| Crystal | Space group | System | Method | Remark | Result | expt. |
|---|---|---|---|---|---|---|
| CdI2-type hafnium(IV) selenide | - | biaxially strained by -1.5% in the (0001) plane | PBE+D3(BJ) | doubtful: the gap is so narrow that the bands may be crossed or inverted | calculated smallest direct gap 1.164 eV | unstrained HfSe2 (1T, P-3m1): smallest direct gap = 2.02 eV (reflectivity) |
| PtIrGeSi | Pm | - | DFT (LDA) | doubtful: it includes the strain energy of another functional's geometry | formation energy -0.60 eV/atom | - |